Formula, Symmetry, System, Functional, Remark, Result, measured
Heusler Ni2NbGa, -, -, vdW-DF2, -, lattice constant a 6.132 Å, a = 5.956 Å (experimental value quoted from Waki et al.)
orthorhombic Cs2MgGe3Se8, P212121, -, vdW-DF2, -, lattice constant a 7.938 Å; lattice constant b 13.207 Å; lattice constant c 18.519 Å, "a = 7.663, b = 12.724, c = 17.772 Å (293 K, diffraction, on the paper's own axes)"
cubic SiB6, Pm-3m, -, SCAN, from a calculation that gave no moduli, elastic constant C11 429 GPa; elastic constant C12 19.5 GPa; elastic constant C13 19.5 GPa; elastic constant C33 429 GPa; elastic constant C44 -14.4 GPa; elastic constant C66 -14.4 GPa, -
Li3N, P6/mmm, on the r2SCAN structure, DD-RSH-CAM, -, theoretical band gap 2.70 eV, "band gap = 2.18 eV (hexagonal alpha-Li3N, single crystal, optical measurement)"
monoclinic Ba(IO3)2·H2O, C2/c, -, BEEF-vdW, -, energy of formation -1.06 eV/atom, "formation enthalpy = -1337 kJ/mol for Ba(IO3)2(H2O), or -1.155 eV/atom (monoclinic, 298 K)"
orthorhombic LaScO3, Pnma, -, r2SCAN, -, energy of formation -3.85 eV/atom, -
KEuGeS4, P21, -, BEEF-vdW, without LO-TO splitting, top optical phonon 383 cm-1, -
cubic KZnF3, -, -, r2SCAN, -, volume 13.3 Å³/atom, volume = 13.29 Å³/atom (diffraction)
CeMoO4Cl, Pc, -, HSE06, in its own antiferromagnetic order, net moment 0.00 μB/atom, -
tetragonal CaC2, I4/mmm, -, vdW-DF-cx, -, energy of formation -0.05 eV/atom, formation enthalpy = -62.7 kJ/mol (298 K)
CsCl-type TiCo, -, -, PBE+D3, -, volume 12.8 Å³/atom, -
cubic Lu2O3, -, -, r2SCAN, -, cohesive energy 7.30 eV per atom, -
L10 MnPt, -, -, r2SCAN, -, spin moment of Mn 4.04 μB, "ordered moment = 4.3 μB (for Mn, atomically ordered)"
monoclinic NiSO4·H2O, C2/c, -, HSE06, -, spin moment of Ni 1.75 μB, -
wolframite-type MgWO4, -, -, PBE+U, the highest of several in any direction, LO phonon at Γ 885 cm⁻¹, -
AlB2-type ScB2, P6/mmm, -, optB88-vdW, -, lattice constant a 3.139 Å; lattice constant c 3.526 Å, "a = 3.146, c = 3.517 Å (AlB2 type)"